First-principles data

2H-Ge, (11-20) surface, 8.0 Å film, hydrogen-capped
functional: HSE
calculated bandgap: 2.09 eV

cubic RuSe2 in Pa-3
functional: HSE03
calculated bandgap: 0.88 eV
observed: optical gap 1.0 eV (298 K)

hexagonal TiS in P-6m2, (11-20) surface, 4.9 Å film
functional: r2SCAN+rVV10
calculated bandgap: 0.00 eV

orthorhombic BAlN2 in Pmn21
functional: HSE06@PBE
calculated bandgap: 5.56 eV

B2CS, sheet
functional: r2SCAN+rVV10
calculated bandgap: 1.72 eV

ferroelectric LiNbO3 in R3c
functional: GGA-PBE
calculated bandgap: 3.61 eV
observed: band gap 4.0 eV (approximate)

Al4As3P in P-43m
functional: GW (G0W0@PBEsol)
calculated bandgap: 1.87 eV

CsCl-type FeAl, (110) surface, 10.1 Å film
functional: GGA-PBEsol
calculated bandgap: 0.00 eV
observed: bulk FeAl (Pm-3m): band gap 0 eV (metallic, no gap)

rocksalt AgCl in Fm-3m, (001) surface, 14.0 Å film
functional: HSE06@PBE
calculated bandgap: 2.47 eV
observed: bulk AgCl (Fm-3m): band gap 3.2 eV (indirect)

rhombohedral TaSiC2 in R3m, (11-20) surface, 9.6 Å film
functional: RPBE
calculated bandgap: 0.00 eV

tetragonal NaLaO2 in I41/amd
functional: GGA-PBEsol
calculated bandgap: 3.10 eV

trigonal InGaAlP3 in P3m1
functional: LDA
calculated bandgap: 1.00 eV